Calculated properties

We ran HSE06 hybrid DFT on MgZn$_3$TeSe$_3$ [#6] and found that its calculated band gap is 2.10 eV.
When Pd3Zn [P-6m2] is calculated with HSE06 hybrid DFT, the calculated band gap is 0.00 eV.
We ran vdW-DF-cx on YScInN3 [Imm2] and found that its calculated band gap is 1.16 eV.
We ran DFT-LDA on ScIrCoO$_6$ [#149] (same cell size and shape as LaIrCoO$_6$) and found that its calculated band gap is 0.00 eV.
We ran HSE06 hybrid DFT on InGa$_2$Al$_2$P$_5$ [#44] and found that its calculated band gap is 2.25 eV.
In the lab, InTe (I4/mcm) shows a band gap of 0.4 eV (tetragonal TlSe-type, 77 K, scanning tunnelling spectroscopy). When tetragonal indium monotelluride [#140] is calculated with HSE06 hybrid DFT, the calculated band gap is 0.34 eV.
When Y$_3$CuZn$_2$ [#123] is calculated with HSE06 hybrid DFT, the calculated band gap is 0.00 eV.
We ran DFT (PBEsol) on BaSrMoWO8 [I-4m2] and found that its calculated band gap is 4.08 eV.
We ran r2SCAN meta-GGA on CdZn$_4$Al$_2$ [#12] and found that its calculated band gap is 0.00 eV.
We ran r²SCAN+D3(BJ) on Cd$_3$MgSe$_3$Te [#156] and found that its calculated band gap is 1.17 eV.
When GaS (3-layer polytype, R-3m) is measured, the band gap is 2.55 eV (film, room-temperature photoluminescence). We ran rev-vdW-DF2 on gallium(II) sulfide (GaS) [#166] and found that its calculated band gap is 1.44 eV.
When InAl$_2$P$_2$Sb [#119] is calculated with mTASK, the calculated band gap is 2.19 eV.
When Cu$_2$In [#15] ((010) biaxial strain, ε$_∥$ = +2.4%, ε$_⊥$ = 0) is calculated with HSE06 hybrid DFT, the calculated band gap is 0.00 eV.
As measured, unstrained NbAs2 (C2/m) has a band gap of 0 eV (a metal, no gap). We ran r²SCANh+SOC on niobium diarsenide (NbAs$_2$) [#12] (ε$_{biax}$ = +0.5% in the (001) plane) (remark: doubtful) and found that its calculated band gap is 0.16 eV.
We ran HSE06 hybrid DFT on InAlAsSb [#25] and found that its calculated band gap is 0.87 eV.
We ran HSE06 hybrid DFT on InB$_4$N$_3$P$_2$ [#44] and found that its calculated band gap is 1.76 eV.